Simulation summary

According to rSCAN, Ni$_4$CoSi$_{10}$ in I4/m, tetragonal (+4.5% shear strain between [001] and [100]) has a mean density of states in a window of roughly ±0.4 eV centred on E$_F$ of 0.210 states/eV per atom. At the revPBE level, Ta3CN2 in Amm2 (+0.5% biaxial strain in the (010) plane) (remark: doubtful: the average over energy may be far from the value at the Fermi level itself, and can even change the other way) shows a mean density of states in a window of roughly ±0.2 eV centred on E$_F$ of 0.220 states/eV per atom. According to SevenNet-l3i5+D3(BJ) (machine-learned potential), ordered Cs$_{0.5}$Rb$_{2.5}$AuGe$_4$ in Pmm2, orthorhombic (-0.8% biaxial strain in the (001) plane) has a volume per atom of 32.2 Å³/atom. According to GW (G₀W₀@PBE), β-copper(I) chloride has a calculated band-gap energy of 1.50 eV. In experiments on CuCl (F-43m), the band gap is 3.5 eV (direct, approximate). At the HSE06@PBE level, BiSbSTe2 in R3m shows a calculated band-gap energy of 0.19 eV. According to PBEsol, Zr2Ta5C7 in C2/m (+1.6% uniaxial strain along [001]) has a volume per atom of 11.5 Å³/atom. According to PET-MAD-S 1.6 (machine-learned potential), In$_6$PAs$_2$Sb$_3$ in Pm, monoclinic has a bulk modulus B of 50 GPa. At the Tersoff (force field) level, GeSi$_2$ in C2/m, monoclinic (-1.5% biaxial strain in the (001) plane) shows a volume per atom of 20.4 Å³/atom. At the optB86b-vdW level, SiIn in I-4m2, tetragonal shows a mean density of states in a window of roughly ±0.2 eV centred on E$_F$ of 0.488 states/eV per atom and a mean magnitude of the group velocity on the Fermi surface of 10.23 10⁵ m/s. At the RPBE+D3 level, lithium fluoride (LiF) (+0.5% biaxial strain in the (001) plane) shows a minimum optical phonon frequency ω$_{min}$ at the Γ point (imaginary modes negative) of 234.0 cm-1, a mean electronic dielectric constant ε$_∞$ of 1.992, an orientationally averaged refractive index in the long-wavelength limit of 1.411 and a Δn (n$_e$ − n$_o$) of 0.000. Measurements on unstrained LiF (Fm-3m) find an electronic permittivity of 1.9 (table mostly at 300 K) and a refractive index of 1.39 (average index). At the revPBE level, Sr2TiNbO6 in P4/mmm shows a mean density of states in a window of roughly ±0.2 eV centred on E$_F$ of 0.195 states/eV per atom. At the r2SCAN level, zincblende zinc oxide (+3% biaxial strain in the (111) plane, other dimensions held) shows an electron effective mass m* of 0.17 m0. As measured, unstrained ZnO (P63mc) has an electron mass of 0.26 m_e (average over directions if wurtzite). At the HSE06 level, a two-dimensional structure of W$_3$S$_5$Te (remark: doubtful) shows an electron affinity χ of 3.17 eV. At the MACE-MPA-0 (machine-learned potential) level, Au$_3$PtCo$_2$Fe$_2$ in P4mm, tetragonal shows a bulk modulus B of 141 GPa. According to PBE, HfZnP$_2$ in R3m, rhombohedral (at 1 GPa) has a volume per atom of 22.7 Å³/atom. According to PBE, Hf2SiMoN4 in P4mm has a volume per atom of 11.0 Å³/atom. According to optB88-vdW, AlNbTiC in P-6m2, hexagonal (+1% biaxial strain in the (0001) plane, other dimensions held) has a calculated band-gap energy of 0.00 eV. According to PBE, MoSiC$_2$ in P6$_3$mc, hexagonal (at 6 GPa) has a volume per atom of 11.4 Å³/atom. According to r2SCAN, rock-salt HfN in Fm-3m (+3% biaxial strain in the (001) plane) has a mean density of states in a window of roughly ±0.2 eV centred on E$_F$ of 0.301 states/eV per atom, a mean magnitude of the group velocity on the Fermi surface of 10.79 10⁵ m/s and a direction-averaged in-plane stress σ$_{ip}$ (positive for tension) of 16.73 GPa. At the PBEsol level, NiAlMo$_2$ in Pmm2, orthorhombic (at 8 GPa) shows a unit cell dimension a of 2.654 Å, a length of lattice vector b of 4.312 Å, a c of 4.689 Å, a volumetric mass density of 8.590 g/cm^3 and an avg. NN distance r$_{NN}$ of 2.557 Å. According to PBE+D3(BJ), NbLuP$_2$I$_2$ in Pm, monoclinic (+1.5% biaxial strain in the (100) plane) has a strain energy of 3.322 meV/atom and a direction-averaged in-plane stress σ$_{ip}$ (positive for tension) of 1.398 GPa. According to PBEsol, cuprite (copper(I) oxide) (+1% uniaxial strain along [111]) has a strain energy of 0.072 meV/atom and a uniaxial tensile stress (negative in compression) of 0.139 GPa. At the HSEsol level, ordered Hf$_{0.25}$Zr$_{0.75}$Se$_2$ in P-3m1, trigonal shows a calculated band-gap energy of 0.59 eV. According to PBE, ordered InGa$_{0.5}$Al$_{0.5}$O$_3$ in Cm, monoclinic has a calculated smallest valence-to-conduction band gap at the same k-point of 1.535 eV. At the PBE level, Ag5CuSn2 in Pmm2 (-1% uniaxial strain along [010]) shows a mean density of states in a window of roughly ±0.2 eV centred on E$_F$ of 0.291 states/eV per atom, a strain energy of 0.404 meV/atom and a uniaxial tensile stress (negative in compression) of -0.709 GPa. According to PBE, Ag5PS4Cl2 in Amm2 (+0.8% biaxial strain in the (010) plane) has a unit cell dimension a of 7.507 Å, a length of lattice vector b of 11.16 Å, a c of 6.403 Å, a volumetric mass density of 4.765 g/cm^3, an avg. NN distance r$_{NN}$ of 2.353 Å and a shortest bond length from Cl to its first coordination sphere of 2.616 Å. Experiment gives Ag5PS4Cl2 (Amm2) a = 7.44, b = 11.17, c = 6.3 Å (single crystal, 296 K, single-crystal X-ray diffraction, on the paper's own axes). At the LAK level, Sr2RuSnO6 in P4/mmm (at 5 GPa) shows a magnetic moment per atom of 0.20 Bohr magnetons per atom. According to PET-OMat-S (machine-learned potential), VGeSi in I4mm has a stiffness matrix element C44 of 152.9 GPa. According to r2SCAN+rVV10, nickel phosphorus trisulfide (NiPS$_3$) in C2/m, monoclinic (+1.5% biaxial strain in the (001) plane) has a calculated smallest valence-to-conduction band gap at the same k-point of 1.666 eV. As measured, unstrained NiPS3 (C2/m) has a band gap of 1.6 eV. According to PBEsol, ordered Ge$_{0.5}$Si$_{2.5}$N$_4$ in Pm, monoclinic (+2% uniaxial strain along [010]) has an electron effective mass m* of 0.49 m0. At the PBE level, a two-dimensional structure of molybdenum disulphide (MoS$_2$) (-2.4% biaxial strain in its plane) shows an electron affinity χ of 3.99 eV. At the PBE+D3(BJ) level, Janus SnSSe in P3m1, trigonal (-1.2% biaxial strain in the (0001) plane) shows an ε$_s$ of 17.5.